Ca2MnO3 [Immm] (+3.6% uniaxial strain along [010]) was studied in r²SCAN, where its volume equals 13.1 Å³ per atom.
Within GGA-PBEsol, Hf2Pt3Cu3 [Pmmm] (at 1.5 GPa) is found to have a volume of 14.9 Å³ per atom.
Within r2SCAN+D3(BJ), C₇H₇NO₂Te₄ [#14] is found to have a volume of 14.5 Å³ per atom.
YLu₅Ru₄Ni₂ [#139] (P = 1.5 GPa) was studied in GGA-PBEsol, where its volume equals 17.5 Å³ per atom.
Ga₆NP₅ [#156] (biaxial ε∥ = +1%, (0001) plane) was studied in GFN1-xTB (tight binding), where its volume equals 21.3 Å³ per atom.
Within GGA-PBEsol, CaZnGa3 [I-4m2] is found to have a volume of 18.7 Å³ per atom.
Within PET-OMAD-S (machine-learned potential), RhPd8 [I4/mmm] is found to have a volume of 14.4 Å³ per atom.
Within GGA-PBEsol, MgHg₃Se₃Te [#156] (biaxial ε∥ = -3%, (11-20) plane) is found to have a volume of 28.9 Å³ per atom.
Within r2SCAN+rVV10, V2Pt2Se5Te3 [P3m1] is found to have a volume of 22.9 Å³ per atom.
Within r²SCAN, Hf₂Te [#12] (biaxial ε∥ = +1%, (001) plane) is found to have a volume of 24.4 Å³ per atom.
Measurements on CH6BF4N3 (R3m) at ambient pressure find a volume of 9.73 Å³/atom (diffraction). Within HSE06+D3, CH6BF4N3 [R3m] (at 3 GPa) (remark: doubtful: the pseudopotential, basis or grid may have caused an error) is found to have a volume of 7.9 Å³ per atom.
Within r²SCAN, Ba₂CuAg₃O₄ [#12] is found to have a volume of 18.0 Å³ per atom.